| formula | symmetry | system | experimental value | functional | remark | result |
|---|---|---|---|---|---|---|
| Y4HfC3N2 | Cm | - | - | GAM | - | volume 15.0 Å³ per atom |
| KNaPH | P3m1 | - | - | r2SCAN | - | volume 22.9 Å³ per atom |
| Zr6AlAs2 | - | (10-10) film, about 13 Å thick (on the ordered crystal's own axes), with Ti for the outermost Zr | - | PBEsol | - | work function 3.65 eV |
| Ti2Pt3Se10 | C2/m | - | - | r2SCAN+D3(BJ) | - | energy of formation -0.76 eV per atom |
| Cd<sub>2</sub>HgZn<sub>3</sub>S<sub>6</sub> | Pm | neutral cadmium on the zinc site (CdZn) (site 1 of 3), 24-atom cell | - | DD-RSH-CAM+SOC | - | theoretical widest gap near the Fermi level 2.445 eV; theoretical gap between filled and empty levels 2.445 eV |
| PtNi<sub>3</sub>Al<sub>4</sub>(100) slab | I4/mmm | 4.1 Å film | - | BEEF-vdW | - | density of states within about 0.2 eV of the Fermi level 0.658 states/eV per atom |
| GaAl<sub>3</sub>N<sub>4</sub> | I-42m | carbon incorporated on the nitrogen sublattice (CN), 1 in 20 | Al0.75Ga0.25N (alloy, wurtzite, P63mc): band gap 5.25 eV (film, 300 K, deep-UV photoluminescence) | HSE06 | - | theoretical widest gap near the Fermi level 2.369 eV; theoretical gap between filled and empty levels 1.534 eV; net spin moment of the cell 1 μB; largest spin moment on one atom 0.451 μB |
| Sn<sub>3</sub>GeSi<sub>2</sub> | I-4m2 | neutral missing tin atom (VSn) (next to 4 Si), 30-atom cell | - | PBEsol | - | theoretical gap between filled and empty levels 0.000 eV |
| Ca<sub>5</sub>Bi<sub>3</sub>O<sub>12</sub> | P-62m | neutral missing oxygen atom (VO) (5-fold site), 40-atom cell | - | r2SCAN | - | largest shift of a host atom 0.606 Å |
| Nb<sub>5</sub>Bi | C2/m | - | - | PBEsol | - | density of states within about 0.4 eV of the Fermi level 0.833 states/eV per atom |
| CdHgZn<sub>2</sub>S<sub>4</sub> | Pm | neutral missing sulfur atom (VS) (next to 1 Cd, 2 Hg and 1 Zn), 32-atom cell, from the pure elements | - | r2SCAN | - | defect formation energy 1.20 eV |
| TiCr2 | Fd-3m | Ca substituting for Cr, 1 in 16 | - | PET-OMat-S (machine-learned potential) | - | substitution energy 4.87 eV |
| Ti<sub>4</sub>NbRu<sub>5</sub>(110) slab | P4/mmm | 8.7 Å film | - | r2SCAN | - | density of states within about 0.2 eV of the Fermi level 0.655 states/eV per atom |
| Sr4PdZn3 | Pmm2 | Ga substituting for Zn (site 3 of 3), 1 in 12 | - | r2SCAN | - | substitution energy -0.51 eV |
| Cd3Hg2S2Te3 | R3m | (11-20) surface, 8.8 Å film | - | HSE06 | - | electron affinity 3.99 eV |
| Cs<sub>2</sub>TaBr<sub>6</sub> | Fm-3m | neutral tantalum interstitial (Ta<sub>i</sub>), 36-atom cell, from the pure elements | - | rMS-RPBEl | doubtful: it includes the strain energy of another functional's geometry | defect formation energy 3.36 eV |